First-principles data

HSE predicts that AuCsKP (P2<sub>1</sub>/m, no. 11) (at 4 GPa) has a calculated smallest direct gap of 1.339 eV.
r2SCAN0 predicts that Al<sub>2</sub>BGa<sub>4</sub>P<sub>7</sub> (R3m, no. 160) has a calculated smallest direct gap of 2.304 eV.
mTASK gives Sc3InN4 (Pm-3m) a calculated smallest direct gap of 1.743 eV.
r2SCAN+D3(BJ) predicts that ZrSn2S2Se4 (P3m1) (+2.4% uniaxial strain along [0001], other dimensions held) has a calculated smallest direct gap of 1.221 eV.
Experimentally, unstrained SeZn (zincblende, F-43m) has a band gap of 2.7 eV (298 K). HSE gives SeZn (P3m1, no. 156) (under biaxial strain of +3% in the (0001) plane) a calculated smallest direct gap of 2.135 eV.
HSE gives CsHSe (P2<sub>1</sub>/m, no. 11) a calculated smallest direct gap of 3.693 eV.
HSEsol+SOC gives F<sub>4</sub>Zr (Fddd, no. 70) (same cell size and shape as PtF<sub>4</sub>) a calculated smallest direct gap of 7.737 eV.
HSE03 predicts that KNaS (P6<sub>3</sub>/mmc, no. 194) has a calculated smallest direct gap of 3.066 eV.
rVV10 gives SrCa3Te2S2 (Cmmm) (+0.75% biaxial strain in the (001) plane) a calculated smallest direct gap of 1.730 eV.
DD-r2SCANH predicts that KLa<sub>2</sub>O<sub>2</sub>S<sub>4</sub>Ta (P-1, no. 2) has a calculated smallest direct gap of 2.976 eV.
r²SCAN predicts that ordered MgS<sub>0.6</sub>Se<sub>0.2</sub>Te<sub>0.2</sub> (Imm2, no. 44) (at 1 GPa) has a calculated smallest direct gap of 2.577 eV.
Measurements on MgO3Zn2 (alloy, P63mc) find a band gap of 3.99 eV (film, optical transmission). HSE gives MgO<sub>3</sub>Zn<sub>2</sub> (I-4m2, no. 119) (under biaxial strain of +1% in the (001) plane) a calculated smallest direct gap of 3.175 eV.
r²SCAN predicts that ScGaN2 (C2/m) (on the lattice of ScInN2) has a calculated smallest direct gap of 1.333 eV.
WC predicts that Mg2OS (Pmmn) (-0.8% biaxial strain in the (001) plane) has a calculated smallest direct gap of 3.247 eV.
LDA gives ordered In<sub>0.4</sub>Ga<sub>0.2</sub>Al<sub>0.4</sub>Sb (Imm2, no. 44) a calculated smallest direct gap of 0.414 eV.
HSE gives GaO<sub>3</sub>Si (P-31m, no. 162) a calculated smallest direct gap of 5.442 eV and a hole effective mass m<sub>h</sub>* harmonically averaged over directions of 0.592 mₑ.